DFT results

At the LDA level, the (001) surface of LaAs<sub>2</sub> (#14) (10.2 Å film) shows a CBM depth below vacuum of 3.41 eV. According to revTPSS, a sheet of β-TeI (C2/m) (2 layers) has a CBM depth below vacuum of 4.83 eV. According to mBEEF, the (110) surface of SnSe (#139) (6.0 Å film) has a CBM depth below vacuum of 3.94 eV. In the lab, SnSe (orthorhombic (GeS-type, Pnma)) shows an electron affinity of 4.03 eV ((100) face, photoemission plus optical absorption). According to r²SCAN, the (001) surface of K<sub>2</sub>TeSe<sub>3</sub> (#14) (18.8 Å film) has a CBM depth below vacuum of 3.36 eV. At the r²SCAN level, a free-standing 2D crystal of RhBr<sub>3</sub> (#12) (3 layers) shows a CBM depth below vacuum of 4.71 eV. According to rMS-RPBEl, the (001) surface of Ag2SeO4 (Fddd) (15.7 Å film) has a CBM depth below vacuum of 5.02 eV. According to HSE06+D3, a free-standing 2D crystal of Hf<sub>2</sub>S<sub>3</sub>Se (#6) (1 layer) has a CBM depth below vacuum of 4.87 eV. According to r²SCAN, the (110) surface of NaBaHgBi (#216) (11.3 Å film) has a CBM depth below vacuum of 2.34 eV. At the r²SCAN level, the (110) surface of Cu<sub>2</sub>HfSe<sub>3</sub> (#12) (7.5 Å film) shows a CBM depth below vacuum of 4.08 eV. At the r²SCAN level, the (110) surface of Ba<sub>4</sub>SbBr<sub>5</sub> (#12) (9.5 Å film) shows a CBM depth below vacuum of 2.15 eV. According to HSE12s, the (100) surface of MgGaAs (C2) (3.7 Å film) has a CBM depth below vacuum of 4.34 eV. According to LDA, the (100) surface of ferruccite (NaBF4) (Cmcm) (6.8 Å film) has a CBM depth below vacuum of 1.90 eV. At the r²SCAN level, the (11-20) surface of AlBiS2 (R-3m) (7.0 Å film) shows a CBM depth below vacuum of 4.27 eV. According to LDA, the (11-20) surface of GaAl<sub>4</sub>P<sub>2</sub>As<sub>3</sub> (#160) (5.9 Å film) has a CBM depth below vacuum of 5.23 eV. At the PBEsol level, the (001) surface of spodumene (LiAlSi<sub>2</sub>O<sub>6</sub>) (7.4 Å film) shows a CBM depth below vacuum of 3.19 eV. According to r²SCAN, the (010) surface of Cd<sub>2</sub>ZnS<sub>2</sub>Te (#44) (8.4 Å film) has a CBM depth below vacuum of 4.01 eV.